{"formula": "monoclinic wolframite-type CuWO4", "xc": "HISS", "remark": "not the ground state", "atomic volume [Å³ per atom]": 10.8, "measured": "CuWO4 (P-1): volume = 11.02 Å³/atom (diffraction)"}
{"formula": "HoCo3B2", "sg": "P6/mmm", "case": "+3% uniaxial strain along [11-20]", "xc": "PBEsol", "net magnetic moment μ [Bohr magnetons per atom]": 0.70, "measured": "unstrained HoCo3B2 (P6/mmm): saturation moment per atom = 1.627 μB (magnetization at 4.2 K up to 7 T)"}